First-principles data

Formula; Symmetry; System; Functional; Remark; Result; experiment
O₆P₂V; No. 15; -; r2SCAN+U; -; atomic volume 11.7 Å^3/atom; -
Cs2BiVO6; P21/m; -; HSE06 hybrid DFT; -; theoretical E_g (direct) 2.73 eV; -
In3GaN4; I-42m; temperature: 300; r2SCAN meta-GGA; -; "κ_L along the highest-κ direction at 300 K (r2SCAN, BTE) 63.51 W/mK; isotopically pure average lattice thermal conductivity at 300 K (r2SCAN, BTE) 62.87 W/mK; four-phonon contribution to the total scattering rate of heat-carrying phonons at 300 K (r2SCAN) 5 %; mean free path above which phonons carry half of the heat at 300 K (Boltzmann transport, r²SCAN) 256.4 nm; lattice thermal conductivity along the a axis at 300 K from the Boltzmann transport equation with r2SCAN 63.51 W/mK; κ_ph(300 K) parallel to b from the Peierls–Boltzmann equation at the r²SCAN level 63.51 W/mK"; -
BaHfK₃Nb₆O₂₁Rb₃; No. 1; -; r2SCAN meta-GGA; -; "calculated density 5.57 g/cm^3; formation energy ΔE_cp relative to the most competing phases 13 meV per atom; E_coh 6.06 eV/atom"; -
Zr2Zn; I4/mmm; spin-orbit: if heavy; linear response in r2SCAN; -; electron-phonon mass enhancement parameter λ 0.71; -
RuSc₂Sn; No. 216; -; r2SCAN meta-GGA; -; "shear modulus G 45 GPa; Young's modulus (Y) 120 GPa"; -
α-F₂Pb; No. 62; -; HSE06 hybrid DFT; -; theoretical E_gap 5.48 eV; F2Pb (cubic, Fm-3m): band gap 5.0 eV
Al₂O₄RbTl; No. 61; temperature: 400; Boltzmann equation in r2SCAN; -; "mean ratio of phonon line width to phonon frequency at 400 K (DFT-BTE, r2SCAN) 6.45 %; Wigner coherence term as a fraction of the total lattice thermal conductivity at 400 K (r2SCAN, Boltzmann transport) 59.92 %"; -
Ba₂Mg₂P₄Ti; No. 132; -; r2SCAN+rVV10; -; bulk elastic modulus 45 GPa; -
HfHgO₆SrZr; No. 7; -; r2SCAN meta-GGA; -; magnetization M 0.00 Bohr magnetons per atom; -
(110)-oriented Ba₃MoN₄ surface; No. 114; -; r2SCAN meta-GGA; perhaps lowered by a distortion; E_surf 0.56 J/m²; -
B20 CoSi; -; -; r2SCAN meta-GGA; -; bulk elastic modulus 247 GPa; bulk modulus 207 GPa
Mg2Te13; C2; -; r2SCAN+rVV10; -; "calculated density 5.77 g/cm^3; E_coh 2.65 eV/atom"; -
tetragonal PbTiO3; P4mm; -; r2SCAN, at 0 K, by one route; -; spontaneous polarization 116.5 μC/cm²; spontaneous polarisation 75 μC/cm² (perovskite, 298 K)
RhInP; F-43m; -; r2SCAN meta-GGA; -; enthalpy of formation -0.23 eV/atom; -
BaLaY3Si3O13; P-3; -; r2SCAN meta-GGA; -; "calculated density 5.00 g/cm^3; formation energy ΔE_cp relative to the most competing phases 18 meV per atom; E_coh 6.83 eV/atom"; -
BeBr₄Se₄Zn₅; No. 111; -; a calculation of effective masses (r2SCAN on HSE06's structure, without spin-orbit coupling); -; "energy separation between the CBM and the opposite-spin conduction band edge 0.00 eV; energy of the next band above the CBM at the same k-point, relative to the CBM 1.01 eV; smallest energy separation to the next band among states near the valence band maximum 0.00 eV; smallest principal effective mass of holes 0.98 m_e; depth of the highest opposite-spin valence state below the valence band maximum 0.00 eV; separation ΔE between the top valence band and the next lower band at the hole band edge 0.00 eV"; -
KLuMg₆S₄Se₄; No. 164; temperature: 300; Boltzmann equation in PET-MAD, on a structure that the potential relaxed and DFT didn't; -; "ratio of coherences' conductivity κ_C to total lattice thermal conductivity at 300 K (Boltzmann equation, machine-learned force field) 2.00 %; proportion of heat-carrying phonon scattering due to 4-phonon interactions at 300 K (Peierls-Boltzmann equation, machine-learning force field) 12.0 %; MLIP-BTE mean free path Λ_50 at 50% thermal conductivity accumulation at 300 K 28.9 nm; a-axis lattice thermal conductivity at 300 K (BTE, machine-learned potential) 10.24 W/mK; phononic thermal conductivity κ_ph parallel to the crystallographic b axis at 300 K from the BTE with a machine learning potential (MLP) 10.24 W/mK; phonon thermal conductivity along the c axis at 300 K from the BTE with an ML potential 1.80 W/mK"; -
ZnAlRhO4; Imma; -; r2SCAN meta-GGA; -; theoretical E_gap 1.77 eV; -
Cs₅NiO₄; No. 61; -; r2SCAN+U; the magnetic order is undecided; "highest magnetic moment on any atom 1.85 μB; saturation magnetization 0.13 T; FM stabilisation energy against the most favourable competing order 0.0 meV per magnetic atom"; -
wurtzite MgS; P63mc; -; DD-r2SCANH; -; difference between the lowest direct and fundamental band gaps (E_dir − E_g) in DD-r2SCANH 0.00 eV; -
rutile GeO₂; No. 136; -; Boltzmann equation in the hybrid HSE06; -; "coherence (tunnelling) conductivity normalised to total κ_L at 300 K (HSE06 + BTE) 0.55 %; maximum-to-minimum directional phonon thermal conductivity ratio at 300 K from HSE06 1.6; phonon thermal conductivity κ_ph at 300 K in the direction of poorest heat conduction, calculated with HSE06 38.28 W/mK; HSE06 average phonon linewidth-to-frequency ratio at 300 K 0.9 %; average κ_L at 300 K (HSE06, BTE) 46.46 W/mK"; GeO2 (P42/mnm): thermal conductivity 52.9 W/(m K) (film, 1100 nm, along c, 300 K, time-domain thermoreflectance)
Pb3Te2Se; P-3m1; (01-11) surface; r2SCAN+rVV10; -; E_surf 0.42 J/m²; -
O₄SnTi; No. 65; -; r2SCAN meta-GGA; -; theoretical E_gap 2.20 eV; -